{"compound": "cesium selenite(0001) surface", "space_group": "P-3m1, no. 164", "method": "r2SCAN", "remark": "may be polar", "specific surface energy [J/m²]": 0.5}
{"compound": "Ni2In-type strontium fluoride", "space_group": "P63/mmc, no. 194", "method": "HSE06", "theoretical lowest direct bandgap [eV]": 8.40}
{"compound": "Ba3AgGaTe5", "space_group": "Pnma, no. 62", "method": "r²SCAN+rVV10", "heat of formation [eV atom⁻¹]": -1.3}
{"compound": "β-CdTeO3", "space_group": "Pnma", "method": "r2SCAN", "atomic volume [Å³/atom]": 15, "experiment": "volume = 14.95 Å³/atom (293 K, diffraction)"}
{"compound": "CuSbTeSe", "space_group": "Cmc21, no. 36", "method": "r²SCAN with independent particles and HSE06's gap", "polarization anisotropy of the absorption onset [eV]": 0.05, "ion-clamped dielectric constant within the independent-particle approximation (IPA)": 12.59, "maximum theoretical power conversion efficiency (PCE) of a solar absorber layer 30 nm thick [%]": 10.1, "absorption coefficient at 589 nm [per μm]": 27.74}
{"compound": "Ba2Pt2Zn", "space_group": "I4/mmm, no. 139", "method": "r2SCAN", "net magnetization [μB per atom]": 0.0}
{"compound": "Na7As", "space_group": "P4/mmm, no. 123", "method": "r2SCAN", "intermediate principal plasma energy normalized to the largest": 1, "solar absorptance of a flat surface [%]": 48, "daylight transmittance at a film thickness of 10 nm [%]": 50, "LSPR quality factor −ε′/ε″ (λ = 555 nm)": 0.50, "spectral reflectance at 555 nm [%]": 50, "ΔR between polarizations at 555 nm [points]": 16}
{"compound": "lead carbonate", "space_group": "P63mc, no. 186", "method": "rev-vdW-DF2", "theoretical energy band gap [eV]": 2.6, "experiment": "PbCO3 (Pnma): band gap = 4.4 eV"}
{"compound": "Cd2AsI", "space_group": "I-42d, no. 122", "system": "temperature: 300, mass of: As, mass: 121.8", "method": "Boltzmann equation in PET-MAD, on a structure that the potential relaxed and DFT didn't, with As's mass set to 121.8", "MLIP-BTE average phonon linewidth normalized by frequency at 300 K with mass substitution on one element [%]": 8.66}
{"compound": "ScAl18N17", "space_group": "P3m1", "method": "r2SCAN", "atomic volume [Å³/atom]": 11}
{"compound": "LuHg2", "space_group": "P6/mmm, no. 191", "method": "r2SCAN", "shear modulus [GPa]": 31, "Young's modulus E [GPa]": 83}
{"compound": "rhombohedral BFO", "method": "r²SCAN+U+rVV10", "remark": "without LO-TO splitting", "highest phonon wavenumber at q = 0 (without LO–TO splitting) [cm^-1]": 663, "experiment": "highest zone-centre phonon = 525 cm⁻¹ (rhombohedral R3c, bulk sample, E mode, Raman spectroscopy)"}
{"compound": "Zn2AsN3", "space_group": "Cmc21, no. 36", "system": "temperature: 300", "method": "r2SCAN", "r2SCAN Boltzmann-transport lattice thermal conductivity κ_l along the best-conducting direction at 300 K [W/m·K]": 40.25, "mean κ_lat at 300 K with no phonon–isotope scattering (r2SCAN phonon BTE) [W/m·K]": 39.58, "4ph scattering rate Γ_4ph normalised by the total rate for heat-carrying modes at 300 K (BTE with r2SCAN force constants) [%]": 4.6, "phonon MFP at 50% of cumulative κ_L at 300 K from the Boltzmann transport equation with r2SCAN [nm]": 329.7, "lattice thermal conductivity κ_a at 300 K from r2SCAN BTE calculations [W/m·K]": 37.12, "component of the lattice thermal conductivity tensor along b at 300 K (DFT-r2SCAN, BTE) [W/m·K]": 36.77}
{"compound": "Ca2Re8BeB7", "space_group": "P1, no. 1", "method": "PBEsol", "compression modulus [GPa]": 247}
{"compound": "Li2MgSiTe4", "space_group": "I-4, no. 82", "method": "r2SCAN", "atomic volume [Å³/atom]": 31}
{"compound": "YSnS2", "space_group": "R-3m, no. 166", "method": "r²SCAN+rVV10, from the optical spectrum", "ħω_p (Drude) [eV]": 3.39}